We ran r2SCAN0 on trigonal GeSi [P3m1, trigonal] (-0.75% biaxial strain in the (0001) plane) and found that its calculated band-gap energy is 1.91 eV. Experiment gives Si0.5Ge0.5 (alloy, amorphous) an optical gap of 1.43 eV (film, hydrogenated a-Si,Ge:H, about 50 at.% Ge, magnetron sputtered, Tauc plot).

When monoclinic CdMgO8W2 [P2, monoclinic] is calculated with PBE0@PBE, the calculated band-gap energy is 5.53 eV.

When rhombohedral FeLa2MnO6 [R-3, rhombohedral] is calculated with GGA-PBEsol (remark: not the ground state), the calculated band-gap energy is 0.00 eV.

We ran r2SCAN+rVV10 on La2CoO4 [I4/mmm] and found that its calculated band-gap energy is 0.00 eV.

When rhombohedral HfLi8O6 [R-3, rhombohedral] is calculated with GGA-PBE, the calculated band-gap energy is 5.61 eV.

When rhombohedral C2Ge3Si3Sn2 [R3m, rhombohedral] (+2.4% biaxial strain in the (0001) plane) is calculated with GGA-PBE, the calculated band-gap energy is 0.00 eV.

We ran HSEsol on trigonal Al2As3Ga3InN3 [P31m, trigonal] (on the lattice of Al2InGa3N3P3) and found that its calculated band-gap energy is 0.00 eV.

We ran HSE03 on TaInS2 [P-6m2] and found that its calculated band-gap energy is 0.00 eV.

When GeSi3 [Imm2] (+1.5% biaxial strain in the (010) plane) is calculated with PBE0@PBE, the calculated band-gap energy is 1.46 eV.

We ran r²SCAN on tetragonal KLaO6Zr2 [P4/mmm, tetragonal] and found that its calculated band-gap energy is 3.61 eV.

When tetragonal Nb2Ru5Ta2Ti [P4/mmm, tetragonal] is calculated with MS2, the calculated band-gap energy is 0.00 eV.

We ran GGA-PBEsol on BaAuAs [P63/mmc] and found that its calculated band-gap energy is 0.00 eV.

We ran WC on zinc-blende lead telluride and found that its calculated band-gap energy is 0.58 eV. Experimentally, PbTe (cubic) has a band gap of 0.32 eV (300 K, direct).

We ran HSE03 on tetragonal Ba3O9Ti2Zr [P4/mmm, tetragonal] and found that its calculated band-gap energy is 3.01 eV.

When trigonal Pd4Se4Te6Ti [P3m1, trigonal] is calculated with rev-vdW-DF2, the calculated band-gap energy is 0.00 eV.

When tetragonal barium zirconate [P4mm, tetragonal] (on the lattice of BaTiO3) is calculated with revPBE, the calculated band-gap energy is 3.43 eV. Experimentally, unstrained BaZrO3 (cubic perovskite, Pm-3m) has a band gap of 5.3 eV.

When rhombohedral CaMgOS [R3m, rhombohedral] (at 7.5 GPa) is calculated with GW (G0W0 from PBEsol), the calculated band-gap energy is 3.96 eV.

When trigonal CdS3Zn2 [P3m1, trigonal] (+2.4% biaxial strain in the (0001) plane) is calculated with PBE0, the calculated band-gap energy is 3.09 eV.

We ran LDA on GaAl [R-3m] (+4.5% shear strain between [1-100] and [0001]) and found that its calculated band-gap energy is 0.00 eV.

When cubic antimony trifluoride [Pm-3m, cubic] is calculated with HSE, the calculated band-gap energy is 2.47 eV. In experiments on SbF3 (Ama2), the optical gap is 4.3 eV (UV-vis-NIR absorption edge).

We ran r²SCAN on cubic lanthanum monosulfide [Fm-3m, cubic] (on the lattice of LaSe) and found that its calculated band-gap energy is 0.00 eV. When unstrained LaS (Fm-3m) is measured, the band gap is 0 eV (a metal, no gap).

We ran HSE03 on GeHfO3 [Amm2] (on the lattice of GeTiO3) and found that its calculated band-gap energy is 3.22 eV.

When rosiaite-type strontium metaantimonate (+3% biaxial strain in the (0001) plane) is calculated with HSE06@PBE, the calculated band-gap energy is 3.79 eV. Experiment gives unstrained SrSb2O6 (P-31m) a band gap of 5.0 eV (powder, optical).

We ran HSE06@PBE on monoclinic Al2GaN3 [Cm, monoclinic] and found that its calculated band-gap energy is 4.47 eV. Measurements on Al2GaN3 (alloy, P63mc) find a band gap of 4.87 eV (film, optical transmittance and reflectance).

When hexagonal AlGaInP3 [P6_3mc, hexagonal] is calculated with HSE, the calculated band-gap energy is 1.85 eV.

We ran r²SCAN on cubic CuHf [Pm-3m, cubic] and found that its calculated band-gap energy is 0.00 eV.

We ran GGA-PBEsol on orthorhombic AlAs7Ga4In2 [Imm2, orthorhombic] and found that its calculated band-gap energy is 0.22 eV.

When Sn2Ge3Si3 [P3m1] is calculated with LAK, the calculated band-gap energy is 0.00 eV.

When STiO4 [Cmmm] is calculated with GGA-PBEsol (remark: doubtful: the gap is so narrow that the bands may be crossed or inverted), the calculated band-gap energy is 0.04 eV.

When orthorhombic indium oxide [Pnma, orthorhombic] is calculated with HSE06@PBE, the calculated band-gap energy is 1.54 eV. Measurements on In2O3 (bixbyite, Ia-3) find a band gap of 2.9 eV (direct).

When hexagonal BrCl2Rb3 [P-6m2, hexagonal] is calculated with HSE06@PBE, the calculated band-gap energy is 5.35 eV.

When tetragonal Ba2O6TiZr [P4/mmm, tetragonal] (-1% biaxial strain in the (110) plane) is calculated with GGA-PBE, the calculated band-gap energy is 2.22 eV. As measured, unstrained Ba2O6TiZr (alloy, Pm-3m) has a band gap of 3.3 eV (diffuse reflectance).